Calculations on TiTa2NbN4 (space group R3m) (at 4 GPa) with r²SCAN yield a V/N of 10 Å3/atom. With PBEsol, we obtain for Nb₆CP₅ (space group P2/m) a V/N of 15 Å3/atom. With BLYP, we obtain for hexagonal tungsten carbide a V/N of 11 Å3/atom. As measured, it has a volume of 10.38 Å³/atom (300 K, diffraction). Calculations on WMoS₂Se₂ (space group P6̄m2) with LDA yield a V/N of 18 Å3/atom. Calculations on Ba2HfSnSe6 (space group P4/mmm) (at 2.5 GPa) with PBE yield a V/N of 29 Å3/atom. With PET-MAD-S 1.6 (machine-learned potential), we obtain for ferroelectric LiNbO3 (space group R3c) (+1.2% biaxial strain in the (11-20) plane) a V/N of 11 Å3/atom. Experiment gives unstrained LiNbO3 (R3c) a volume of 10.55 Å³/atom (diffraction). Calculations on InGa₃Se₄ (indium gallium selenide) (space group P3m1) with PET-OMAD-S+D3(BJ) (machine-learned potential) yield a V/N of 24 Å3/atom. With LDA, we obtain for Ti₂N₂O (space group Cmc2₁) (uniaxial [100] strain of +0.5%) a V/N of 16 Å3/atom. With CHGNet 0.3.0 (machine-learned potential), we obtain for MnInO3 (space group R3m) (remark: not the ground state) a V/N of 12 Å3/atom. With vdW-DF-cx, we obtain for ScBiFe₂O₆ (scandium bismuth iron oxide) (space group R3) (in the ferromagnetic phase) a V/N of 11 Å3/atom. With r²SCAN, we obtain for L12 Pt₃Mn (space group Pm3̄m) a V/N of 15 Å3/atom. In experiments on it, the volume is 14.83 Å³/atom (diffraction). Calculations on LaAgO₂ (lanthanum silver oxide) (space group P6₃/mmc) (at 10 gigapascals) with SevenNet-l3i5 (machine-learned potential) yield a V/N of 18 Å3/atom. Calculations on ZrF (zirconium monofluoride) (space group R3̄m) with PBE+D3(BJ) yield a V/N of 17 Å3/atom. With LDA, we obtain for InBPSb (space group P3m1) a V/N of 20 Å3/atom. With PBE+D4, we obtain for t-tellurium a V/N of 32 Å3/atom. As measured, it has a volume of 33.94 Å³/atom (diffraction). Calculations on intermetallic WMoAl₁₀ (space group P312) (uniaxial [11̄00] strain of +1.5%) with PET-OMat-S (machine-learned potential) yield a V/N of 16 Å3/atom. Calculations on Zn₂SSe (space group R3m) with LDA yield a V/N of 21 Å3/atom. With PBE, we obtain for CaTi₄O₈ (calcium titanium oxide) (space group R3̄m) a V/N of 13 Å3/atom. With LDA, we obtain for In2GaPAs2 (space group I-4m2) a V/N of 25 Å3/atom. With PBE+D3(BJ), we obtain for TiMo₂ReS₈ (titanium molybdenum rhenium sulfide) (space group P3m1) (ε_biax = +1% in the (0001) plane) a V/N of 18 Å3/atom. With PBE, we obtain for ZnGeN₂ (zinc germanium nitride) (space group P3m1) (ε_biax = +1.6% in the (101̄0) plane) a V/N of 12 Å3/atom. In the lab, unstrained ZnGeN2 (Pna21) shows a volume of 11.40 Å³/atom (diffraction). With PBEsol, we obtain for intermetallic NbW₃ (space group Cmmm) (ε_biax = +1.5% in the (001) plane) a V/N of 16 Å3/atom. Calculations on B2 cobalt aluminide (space group Pm3̄m) with LAK yield a V/N of 12 Å3/atom. With PBEsol, we obtain for PbSn4S5 (space group I4/mmm) (+2% uniaxial strain along [110]) a V/N of 24 Å3/atom.